Calculated properties

DFT-r2SCAN predicts that Pb2Sn4ZnCdTe8 [Fmmm] has a volume of 31.3 Å³/atom. DFT-r2SCAN predicts that Ba5SrLa2In8 [I4/mmm] has a volume of 36.0 Å³/atom. MACE-MPA-0 (machine-learned potential) predicts that BaGe7P12 [R-3] (-2% (0001) biaxial strain) has a volume of 21.1 Å³/atom. r2SCAN+D3(BJ) gives C14H8Se2 [Pbca] (under 2 GPa pressure) a volume of 10.0 Å³/atom. In the lab, C14H8Se2 (Pbca) at ambient pressure shows a volume of 11.95 Å³/atom (293 K, diffraction). PET-OMat-S (machine-learned potential) gives Fe3Pt5CoNi [Pm] a volume of 13.1 Å³/atom. DFT-PBEsol gives SrTlO6I [P312] (uniaxial strain ∥ [1-100]: -1%) a volume of 15.3 Å³/atom. DFT-r2SCAN predicts that NaClF [I4/mmm] (-0.8% (110) biaxial strain) has a volume of 16.8 Å³/atom. DFT-PBEsol gives Pb3S2Te [P-3m1] a volume of 27.9 Å³/atom. DFT-PBEsol predicts that RhNiCuPt2 [P3m1] (at 3 GPa) has a volume of 14.0 Å³/atom. MACE-MPA-0 (machine-learned potential) gives HfPdNiGa [F-43m] a volume of 15.4 Å³/atom. DFT-r2SCAN predicts that TiW3CN3 [P3m1] has a volume of 10.2 Å³/atom. PET-OMat-S (machine-learned potential) gives Pb2CdSnTe4 [Fmmm] a volume of 33.3 Å³/atom. HSE06+D3 predicts that In5Ga3Se7S [P3m1] (at 0.5 GPa) has a volume of 27.2 Å³/atom. r2SCAN+D3(BJ) gives C2H6IP [Pbca] a volume of 13.5 Å³/atom. DFT-PBEsol gives InGaAl3Sb5 [R3m] (ordered R3m structure with 21% unlike-atom pairs) a volume of 30.2 Å³/atom. DFT-r2SCAN gives Hf2SnO [Fdd2] a volume of 18.2 Å³/atom.